Computed values

potassium zirconium iridium oxide (K2ZrIrO6) (Fm-3m, cubic) / DFT (r2SCAN) / volume per atom 12.9 Å³ per atom
BaBe2Ge2O7 (Pmn21, orthorhombic) / DFT (r2SCAN) / volume per atom 11.8 Å³ per atom
MnNiPd2 intermetallic (P4/mmm, tetragonal) / DFT (r2SCAN) / volume per atom 13.7 Å³ per atom
NbCoRhZn intermetallic (F-43m, cubic) / DFT (r2SCAN) / volume per atom 13.9 Å³ per atom
Ti2IrPt intermetallic (P4/mmm, tetragonal) / DFT (r2SCAN) / volume per atom 15.1 Å³ per atom
ZrCo2Ni (P4/mmm) / DFT (r2SCAN) / volume per atom 13.0 Å³ per atom
hafnium nickel germanide (Hf6Ni16Ge7) (Fm-3m, cubic) / DFT (r2SCAN) / volume per atom 13.1 Å³ per atom
Hf2CuAs4 (P-4m2) / DFT (r2SCAN) / volume per atom 18.2 Å³ per atom
BaNiNpO6 (C2) / r2SCAN+U / volume per atom 15.6 Å³ per atom
scandium indium tin carbide (Sc4InSnC2) (P-6m2, hexagonal) / DFT (r2SCAN) / volume per atom 18.4 Å³ per atom
C11H16N2O4S (P21, monoclinic) / r2SCAN+rVV10 / volume per atom 9.3 Å³ per atom
CrRuRh2 intermetallic (Pmm2, orthorhombic) / DFT (r2SCAN) / volume per atom 13.5 Å³ per atom
Ni2RhPt3 intermetallic (Cmmm, orthorhombic) / DFT (r2SCAN) / volume per atom 13.7 Å³ per atom
strontium iron nitride (Sr8Fe3N8) (C2/m, monoclinic) / DFT (r2SCAN) / volume per atom 18.8 Å³ per atom [experiment: volume 18.96 Å³/atom (295 K, diffraction)]
yttrium palladium germanide (Y3Pd7Ge2) (I4/mmm, tetragonal) / DFT (r2SCAN) / volume per atom 18.4 Å³ per atom
manganese iron oxide (Mn23FeO32) (P-1, triclinic) / r2SCAN+U / volume per atom 11.3 Å³ per atom
Mn2TiV3(PO4)6 (P1) / r2SCAN+U / volume per atom 12.3 Å³ per atom
LaSi (Cmcm) / DFT (r2SCAN) / volume per atom 25.9 Å³ per atom [experiment: LaSi (Pnma): volume 25.16 Å³/atom (diffraction)]
Ti2Co2Pt intermetallic (P4/mbm, tetragonal) / DFT (r2SCAN) / volume per atom 13.4 Å³ per atom
TaV3W4 intermetallic (Pmmm, orthorhombic) / DFT (r2SCAN) / volume per atom 15.1 Å³ per atom
cesium strontium fluoride (Cs4SrF6) (R-3c, rhombohedral) / DFT (r2SCAN) / volume per atom 24.7 Å³ per atom
copper arsenide (Cu3As) (Pmmn, orthorhombic) / DFT (r2SCAN) / volume per atom 12.8 Å³ per atom [experiment: Cu3As (P-3c1): volume 13.48 Å³/atom (diffraction)]
C14H10Cl3NO4 (C2) / r2SCAN+rVV10 / volume per atom 11.2 Å³ per atom
barium rhodium palladium antimonide (Ba2Rh3PdSb4) (P-4m2, tetragonal) / DFT (r2SCAN) / volume per atom 23.5 Å³ per atom
Pd12In3Al (P4/mmm) / DFT (r2SCAN) / volume per atom 15.6 Å³ per atom
Hf2Au6Zn intermetallic (C2/m, monoclinic) / DFT (r2SCAN) / volume per atom 17.9 Å³ per atom
hafnium zirconium copper germanide (HfZrCu2Ge4) (P4mm, tetragonal) / DFT (r2SCAN) / volume per atom 16.3 Å³ per atom
MnFe2Pd6 intermetallic (C2/m, monoclinic) / DFT (r2SCAN) / volume per atom 14.5 Å³ per atom
La2RhGa4Sn2 (I4/mmm) / DFT (r2SCAN) / volume per atom 21.9 Å³ per atom
AgCo(SeO4)2 (C2/m, monoclinic) / r2SCAN+U / volume per atom 13.3 Å³ per atom
lithium neptunium chloride (Li3NpCl8) (R-3m, rhombohedral) / r2SCAN+rVV10 / volume per atom 23.3 Å³ per atom
lanthanum copper gallium silicide (La2Cu4GaSi3) (P-4m2, tetragonal) / DFT (r2SCAN) / volume per atom 17.3 Å³ per atom